First-principles data

With PET-OMAD-S (machine-learned potential), we obtain for Ga3As2Sb (P3m1) (lattice parameters set to In3As2Sb values) a K_0 of 19 GPa.
Calculations on Li2GaAlO4 (P-3m1) with DFT (PBEsol) (remark: without LO-TO splitting) yield a maximum zone-center phonon frequency (no LO-TO splitting) of 961 cm⁻¹.
With rigid-ion Morse (force field), we obtain for rutile tin dioxide (under an applied pressure of 4 GPa) an atomic volume of 12 Å³ per atom. Measurements on SnO2 (P42/mnm) at ambient pressure find a volume of 11.91 Å³/atom (diffraction).
Calculations on Ag3Sb (Pmmn) ((010) plane strained biaxially by +2%) with PET-MAD-S 1.6 (machine-learned potential) yield an atomic volume of 20 Å³ per atom. Experiment gives unstrained Ag3Sb (Pmmn) a volume of 19.03 Å³/atom (diffraction).
With DFT-LDA, we obtain for AlInPAs (R3m) (+1.6% biaxial strain in the (11-20) plane) a hole conductivity effective mass (directional harmonic mean) of 0.168 m0 and an average in-plane stress (σ_xx + σ_yy)/2 (tensile > 0) of 2.265 GPa.
With DFT (PBEsol), we obtain for ordered InP0.5As0.5 (P3m1) a cell length a of 4.222 Å, a lattice constant c of 13.87 Å, a mass density of 5.204 g/cc and an average nearest-neighbor distance of 2.577 Å.
With DFT (PBE), we obtain for In2NP (P-4m2) a K_0 of 82 GPa.
With DFT (PBEsol), we obtain for IrCoNi2Si4 (Pm) ((001) plane strained biaxially by -1.2%) a longest Si bond length in the first coordination shell of 2.671 Å and a strain along the (001) plane normal of 1.223 %.
Calculations on a two-dimensional crystal of tin diselenide (lattice parameters set to SnS2 values) with HSE06 hybrid DFT yield an electron affinity of 4.9 eV.
With PBE+D3(BJ), we obtain for ZrSe2 (I41/amd) a formation energy per atom of -1.2 eV per atom.
With DFT (PBE), we obtain for cubic barium zirconate (-0.5% strain applied along the [111] axis) a lowest optical phonon frequency at Γ (imaginary shown as negative) of 97.61 cm⁻¹ and a mean electronic dielectric constant ε_∞ of 4.877. Experimentally, unstrained BaZrO3 (Pm-3m) has an electronic permittivity of 4.
Calculations on Cu2C (Pnnm) with DFT (PBEsol) yield a formation energy per atom of 0.9 eV per atom.
With DFT (PBE), we obtain for YScSi2O7 (C2) (+1% biaxial strain in the (010) plane) an atomic volume of 13 Å³ per atom.
With MEAM (force field), we obtain for MnCoNi2 (Pmmm) ((010) plane strained biaxially by +1%) an atomic volume of 11 Å³ per atom.
With DFT (PBEsol), we obtain for ordered Hf0.5Zr0.5O2 (Pmmn) (+1.6% strain applied along the [100] axis) a conduction-band effective mass of 0.88 m0.
Calculations on YGa3 (Pm-3m) with DFT (PBE) (remark: doubtful) yield a Fermi-surface average of v_F of 7.730 10⁵ m/s.
Calculations on Sc4LiPb (P-6m2) with SevenNet-0 (machine-learned potential) yield an elastic constant C44 of 7.52 GPa.
With PET-MAD-S 1.6 (machine-learned potential), we obtain for 4H-germanium carbide (initialized in the P63mc phase) a formation energy per atom of 0.3 eV per atom.
Calculations on Sb4P3I3 (Pm) (under an applied pressure of 2 GPa) with WC yield a DOS within ~0.4 eV of E_F of 0.275 states/eV per atom.
Calculations on perovskite SrTaNO2 (I4/mcm) with HSE06+D3(BJ) yield a calculated smallest direct gap of 2.107 eV. In experiments on it, the optical gap is 2.1 eV (perovskite, powder, from absorption onset wavelength, diffuse reflectance).
Calculations on selenium (Pmma) ((001) plane strained biaxially by -1.5%) with PBE+D3(BJ) (remark: doubtful) yield an E_strain of 3.362 meV per atom.
Calculations on AgCuSnBi (Pmm2) with DFT (PBE) yield a lowest optical phonon frequency at Γ (imaginary shown as negative) of 29.66 cm⁻¹.
With DFT (PBE), we obtain for TaMoN2 (P-6m2) (under an applied pressure of 4 GPa) a DOS within ~0.2 eV of E_F of 0.398 states/eV per atom.
With DFT-LDA, we obtain for PtNiGeSi (P2_1/m) (remark: doubtful: it includes the strain energy of another functional's geometry) a formation energy per atom of -0.5 eV per atom.
With PET-OMat-S (machine-learned potential), we obtain for Ni2InSb (Pmma) (-2% strain applied along the [001] axis) an E_strain of 1.749 meV per atom and a stress along the uniaxial loading direction (positive for tension) of -1.580 GPa.
Calculations on ordered W0.5Mo0.5Se3 (P4/mmm) with r2SCAN meta-GGA yield an atomic volume of 30 Å³ per atom.
Calculations on TiWCo4 (F-43m) with revTPSS (remark: doubtful: it includes the strain energy of another functional's geometry) yield a formation energy per atom of -0.1 eV per atom.
With optB88-vdW, we obtain for WMo3Se8 (Imm2) (+1.6% biaxial strain in the (010) plane) a hole conductivity effective mass (directional harmonic mean) of 0.782 m0.
With DFT (PBEsol), we obtain for TiCrCN (R3m) (remark: not the ground state) a mass density of 5.833 g/cc, an average nearest-neighbor distance of 2.047 Å, a cell length a of 2.959 Å, a lattice constant c of 14.18 Å and a mean Cr-site bond distance (CN = 6) of 2.054 Å.
With PET-OMat-S (machine-learned potential), we obtain for PdNi3GeSi3 (Pm) a lowest optical phonon frequency at Γ (imaginary shown as negative) of 110.8 cm⁻¹.
With DFT (PBEsol), we obtain for AuInSnO4 (Pmc2_1) (remark: doubtful: it includes the strain energy of another functional's geometry) a formation energy per atom of -1.1 eV per atom.
With DFT (PBE), we obtain for hafnium nitride (P6_3/mmc) (remark: doubtful) a Fermi-surface average of v_F of 4.951 10⁵ m/s.